According to PBEsol, C2Co4FeRuSc2 [I4/mmm] has a volume of 11 Å³/atom.

At the SevenNet-l3i5 (machine-learned potential) level, Hg3Mg2S4Se [Imm2] shows a volume of 21 Å³/atom.

According to PET-OMAD-S (machine-learned potential), MgYZn [P-62m] has a volume of 22 Å³/atom.

According to SevenNet-0 (machine-learned potential), BaIn4LaSr2 [I4/mmm] has a volume of 34 Å³/atom.

According to PET-OMAD-S (machine-learned potential), AsBi2In6Ti15 [Fmmm] has a volume of 18 Å³/atom.

According to HSE06, ordered BeSn0.5Si0.5Sb1.5As0.5 [P1] has a volume of 25 Å³/atom.

At the PET-MAD-S 1.6 (machine-learned potential) level, ZrTi2Te4 [C2/m] shows a volume of 26 Å³/atom.

According to r2SCAN-L, HI2K [I4/mcm] has a volume of 34 Å³/atom.

At the SevenNet-l3i5 (machine-learned potential) level, AgCsF3 [I4/mcm] shows a volume of 19 Å³/atom. In the lab, AgCsF3 (I4/mcm) shows a volume of 17.94 Å³/atom (diffraction).

According to r²SCAN, NiO6Sr2U [Fm-3m] has a volume of 14 Å³/atom.

At the PBEsol level, CoFe6Mn6Ni2 [Cm] (remark: doubtful) shows a volume of 10 Å³/atom.

According to PBEsol, chalcopyrite AlLiTe2 has a volume of 30 Å³/atom.

According to r²SCAN, Pb3SnTe4 [C2/m] has a volume of 34 Å³/atom.

At the PBEsol level, CuBi3O6 [P2/m] shows a volume of 14 Å³/atom.

At the r²SCAN level, Co4Cu2NiRu [Immm] shows a volume of 12 Å³/atom.

According to PBEsol, Cu4FeS2Se2 [Fmm2] has a volume of 17 Å³/atom.

According to PET-OMat-S (machine-learned potential), Ir2Ni3Pt2 [C2/m] has a volume of 13 Å³/atom.

At the HSE06 level, ordered Mg0.25Hg0.25Zn0.125Cd0.375S [Pm] shows a volume of 24 Å³/atom.

At the PBEsol level, InO3Sb [R3c] shows a volume of 15 Å³/atom.

According to PET-OMat-S (machine-learned potential), BaCaMg2P2H2 [Imma] has a volume of 20 Å³/atom.

According to PBEsol, AgCuIn2STe3 [Cm] has a volume of 29 Å³/atom.

At the PBEsol level, ordered YCu4Al1.5Ga0.5 [P-4m2] shows a volume of 14 Å³/atom.

At the r²SCAN level, HHfN [F-43m] shows a volume of 10 Å³/atom.

At the MACE-MPA-0+D3(BJ) (machine-learned potential) level, BiLa3O3 [C2/m] shows a volume of 22 Å³/atom.